First-principles data

formula, space group, case, measured, theory, volume [Å³ per atom]
Pt₂Si₃, "P6₃/mmc, hexagonal", -2.25% biaxial strain in the (0001) plane, -, PBE, 16
zinc-blende BP, "F4̄3m, cubic", -, volume = 11.77 Å³/atom (diffraction), PBE+D3(BJ), 12